Computed values

Formula; Symmetry; System; Method; Volume [Å³ per atom]; experiment
CsBrF4 (cesium tetrafluoridobromate(III)); I4/mcm, no. 140; -; HSE06; 23; -
YZr2TaO8; I-42m; -; r²SCAN; 12; -
ICl3; P-1; -; rev-vdW-DF2; 30; volume 30.47 Å³/atom (diffraction)
TaSeS; R3m, no. 160; -; r²SCAN; 22; -
PaLuO4; I41/amd, no. 141; nonmagnetic calculation; r²SCAN; 13; -
Ca3Li2N6; P63/mcm, no. 193; -; r2SCAN+rVV10; 12; -
Na3Li5Si2O8; Cc; -; r²SCAN; 11; -
Zr3LuS6; C2/m, no. 12; -; PBEsol; 20; -
Be2BC; P-3m1, no. 164; -; r²SCAN; 7; -
HP-rubidium triborate; -; -; r²SCAN; 11; RbB3O5 (P212121): volume 12.39 Å³/atom (diffraction)
CdHgMg; I4mm, no. 107; -; r²SCAN; 21; -
Pt3PbP; P4mm; -; r²SCAN; 18; -
Bi2YNa3; Pmn21, no. 31; -; r2SCAN+rVV10; 29; -
LiYPt2As2; P63/mmc; -; r²SCAN; 17; -
Cu2GeS3 (copper germanium sulphide); Imm2, no. 44; nonmagnetic calculation; HSE06; 19; -
Ca2TaON2; P-3m1; -; r2SCAN+rVV10; 12; -
Al4Ca2TeSe7; Pm, no. 6; -; r²SCAN; 26; -
CoLi2Si; F-43m, no. 216; -; r²SCAN; 11; -
In2Ga4O9; C2/c; -; r²SCAN; 11; -
caesium silver indium chloride double perovskite; -; -; r2SCAN+rVV10; 28; volume 28.68 Å³/atom (213 K, diffraction)
ReIrCs2O8; I-42m, no. 121; -; r²SCAN; 22; -
PbTl3; Pm-3m, no. 221; -; r²SCAN; 30; -
Ho2SeS2; Immm; -; r2SCAN+rVV10; 27; -
PtSe2; P21/c; -; r2SCAN+D4; 23; PtSe2 (P-3m1): volume 20.18 Å³/atom (diffraction)